formula  symmetry  case  experiment  theory  result
MgHfPtZn  F-43m  -  -  BEEF-vdW  Debye temperature derived from elastic moduli 258.8 K
In2Si2O7  Fd-3m  -  -  r²SCAN  formation energy -2.4 eV/atom
HP1-SiS2  -  -  SiS2 (I-42d): volume 21.34 Å³/atom (diffraction)  HSE06+D3  mean atomic volume 24 Å³ per atom
MgScCu2  Fm-3m, cubic  under biaxial strain of +2% in the (111) plane  -  r²SCAN  lowest zone-centre optic mode frequency (negative when imaginary) 82.88 1/cm
elpasolite Cs2AgBiBr6  -  under biaxial strain of +1% in the (001) plane  -  PET-OMat-S (machine-learned potential)  strain energy 0.548 meV per atom; mean biaxial stress (tension positive) 0.249 GPa
NaY2AgSe4  P2/m, monoclinic  -  -  PET-OMAD-S+D3(BJ) (machine-learned potential)  bulk modulus 57 GPa
Mg2CdO3  P-3m1, trigonal  under 6 GPa  -  HSE  theoretical lowest direct bandgap 4.006 eV
AuN2Te  P-1, triclinic  -  -  LDA  mean atomic volume 24 Å³ per atom